{"compound": "Ca3Ag2Br8", "space_group": "C2/m", "method": "r2SCAN+SOC", "electronic band gap at the r2SCAN+SOC level [eV]": 3.53}
{"compound": "Mg9Si5", "space_group": "R-3", "method": "r2SCAN+SOC", "electronic band gap at the r2SCAN+SOC level [eV]": 0.33}
{"compound": "Hg2(HF2)F3", "space_group": "Cmcm", "method": "r2SCAN+SOC", "electronic band gap at the r2SCAN+SOC level [eV]": 1.46}
{"compound": "Tl2Ag2PdO6", "space_group": "C2/m", "method": "r2SCAN+SOC", "electronic band gap at the r2SCAN+SOC level [eV]": 0.55}
{"compound": "Rb3CaPb2Br9", "space_group": "P-3m1", "method": "r2SCAN+SOC", "electronic band gap at the r2SCAN+SOC level [eV]": 2.35}
{"compound": "Na2AgScF6", "space_group": "R3", "method": "r2SCAN+SOC", "electronic band gap at the r2SCAN+SOC level [eV]": 3.61}
{"compound": "Ba3CeSn2O9", "space_group": "P-3m1", "method": "r2SCAN+SOC", "electronic band gap at the r2SCAN+SOC level [eV]": 2.53}
{"compound": "Ag(NH3)2F·2NH3", "space_group": "Pnna", "method": "r2SCAN+SOC", "electronic band gap at the r2SCAN+SOC level [eV]": 3.40}
{"compound": "KLi6SbO6", "space_group": "R-3m", "method": "r2SCAN+SOC", "electronic band gap at the r2SCAN+SOC level [eV]": 4.15}
{"compound": "SrReO4Cl", "space_group": "C2/m", "method": "r2SCAN+SOC", "electronic band gap at the r2SCAN+SOC level [eV]": 2.60}
{"compound": "alumina (Al2O3)", "space_group": "Pm", "method": "r2SCAN+SOC", "electronic band gap at the r2SCAN+SOC level [eV]": 5.21, "experimental value": "Al2O3 (R-3c): band gap = 9.0 eV"}
{"compound": "HfZrCo2Sb2", "space_group": "Pm", "method": "r2SCAN+SOC", "electronic band gap at the r2SCAN+SOC level [eV]": 1.24}
{"compound": "NaAl(CN2)2", "space_group": "Pbcn", "method": "r2SCAN+SOC", "electronic band gap at the r2SCAN+SOC level [eV]": 4.14}
{"compound": "Na2HfTe3O12", "space_group": "R-3m", "method": "r2SCAN+SOC", "electronic band gap at the r2SCAN+SOC level [eV]": 2.44}
{"compound": "Rb2SOF4", "space_group": "Cmcm", "method": "r2SCAN+SOC", "electronic band gap at the r2SCAN+SOC level [eV]": 5.32}
{"compound": "TlTaH2Cl8", "space_group": "P-1", "method": "r2SCAN+SOC", "electronic band gap at the r2SCAN+SOC level [eV]": 2.82}